First-principles data

BaSrF2I2 (P21/m)
functional: GLLB-SC
calculated energy band gap: 7.4 eV

wurtzite AlN (P63mc)
functional: LDA
calculated energy band gap: 4.2 eV
measured: band gap 6.05 eV (2H, direct)

beta-silicon nitride(0001), d_slab = 7.3 Å
functional: HSE06
calculated energy band gap: 3.1 eV
measured: bulk Si3N4 (amorphous): band gap 5.0 eV (stoichiometric)

CGe3Si4 (Cm)
functional: PBEsol
calculated energy band gap: 0.0 eV

GaIn2S3Se (P3m1), 2D sheet, 1 layer thick
functional: r2SCAN+D3(BJ)
calculated energy band gap: 0.0 eV

low quartz (silicon dioxide)
functional: PBE0@PBE
calculated energy band gap: 8.4 eV
measured: band gap 9.0 eV (quartz, approximate)

GeSi3 (P3m1), (11-20) surface, 3.9 Å film, hydrogen-capped
functional: GLLB-SC
calculated energy band gap: 4.5 eV

CdMgZn2Se2Te2 (Cmm2)
functional: HSE06@PBE
calculated energy band gap: 1.6 eV

CdS2Zn (R3m)
functional: GLLB-SC
calculated energy band gap: 2.5 eV

orthorhombic germanium monoselenide, 2D sheet, N = 2 layers
functional: rev-vdW-DF2
calculated energy band gap: 1.0 eV
measured: GeSe (Pnma): band gap 1.26 eV (nanostructure, 4 layers, diffuse reflectance)

AlGa4N5(1 0 0) (I-4), d_slab = 10.6 Å
functional: HSE06@PBE
calculated energy band gap: 0.6 eV
measured: Al0.2Ga0.8N (alloy, P63mc): band gap 3.81 eV (film, photoluminescence peak)

GaInN2(11-20) (P3m1), d_slab = 5.0 Å
functional: GLLB-SC
calculated energy band gap: 2.1 eV
measured: In0.5Ga0.5N (alloy, wurtzite, P63mc): band gap 1.75 eV (film, 295 K, optical absorption)

HfO4Sn, (010) slab, film thickness ca. 7 Å, Miller indices {100} in the underlying tetragonal lattice, S substitution at the outermost O positions
functional: PBEsol
calculated energy band gap: 1.3 eV

GeSSb2Te3 (R3m)
functional: LDA
calculated energy band gap: 0.2 eV

BiBr3 (bismuth tribromide) (C2/m), 2D sheet, 1 layer thick
functional: HSE06@PBE
calculated energy band gap: 3.8 eV

MoTi(0 1 0) (Cmmm), d_slab = 11.7 Å
functional: r2SCAN
calculated energy band gap: 0.0 eV